Calculated properties

According to r2SCAN, AgPb2InS4 (C2/m) has a formation energy of -0.57 eV per atom.

At the r2SCAN level, ThRuC2 (Amm2, orthorhombic) shows a formation energy of -0.29 eV per atom.

According to PBEsol, PtSnGe (F-43m) has a formation energy of -0.38 eV per atom.

According to r2SCAN, RhPdZn2 (Fm-3m, cubic) has a formation energy of -0.56 eV per atom.

At the r2SCAN level, beta′-CuZn shows a formation energy of -0.11 eV per atom. Experiment gives it a formation enthalpy of -24.1 kJ/mol, or -0.125 eV/atom (ordered).

According to r2SCAN+rVV10, beta-Sn-type InSb has a formation energy of -0.04 eV per atom. Experiment gives InSb (F-43m) a formation enthalpy of -30.5 kJ/mol (298.15 K).

According to LDA, Zr3Cu (P4/mmm) has a formation energy of -0.08 eV per atom.

According to r2SCAN, PrZn2 (Imma, orthorhombic) has a formation energy of -0.40 eV per atom.

At the r2SCAN+D4 level, CdGa2Ge2Te2Br2 (P-3m1, trigonal) shows a formation energy of -0.54 eV per atom.

At the r2SCAN+rVV10 level, Li2S (P42/mnm, tetragonal) shows a formation energy of -1.39 eV per atom. In experiments on Li2S (Fm-3m), the formation enthalpy is -1.52 eV/atom (298 K, thermochemical tables).

At the r2SCAN+rVV10 level, SnSO4 (C2/c, monoclinic) shows a formation energy of -1.50 eV per atom. Experiment gives SnSO4 (Pnma) a formation enthalpy of -887 kJ/mol (298.15 K).

According to r2SCAN, Li5TaSi2O9 (P4mm, tetragonal) has a formation energy of -2.69 eV per atom.

According to r2SCANh, NaAg(IO3)2 (R3, rhombohedral) has a formation energy of -0.57 eV per atom.

At the r2SCAN level, TaVO5 (P21/c, monoclinic) (spin polarization neglected) shows a formation energy of -2.81 eV per atom.

According to r2SCAN+D4, GeH (P63mc) has a formation energy of 0.10 eV per atom.

According to r2SCAN+rVV10, BiSbTe (P4/nmm, tetragonal) has a formation energy of -0.08 eV per atom.

According to r2SCAN, LaBiO3 (P3m1, trigonal) has a formation energy of -2.47 eV per atom.

According to r2SCAN, ThCd3 (P63/mmc, hexagonal) has a formation energy of -0.19 eV per atom.

At the r2SCAN+rVV10 level, Zn2InAsSe2 (P3m1) shows a formation energy of -0.63 eV per atom.

According to r2SCAN, Zr3NbC2N2 (R-3m, rhombohedral) has a formation energy of -1.41 eV per atom.

According to r2SCAN+rVV10, CsTaSeF4 (P4, tetragonal) has a formation energy of -2.92 eV per atom.

At the r2SCAN level, MgIr2Al (Fm-3m, cubic) shows a formation energy of -0.76 eV per atom.

At the r2SCAN level, SrCu2As2 (P4/nmm, tetragonal) shows a formation energy of -0.61 eV per atom.

At the r2SCAN level, Y3Ni2 (C2/m, monoclinic) shows a formation energy of -0.30 eV per atom.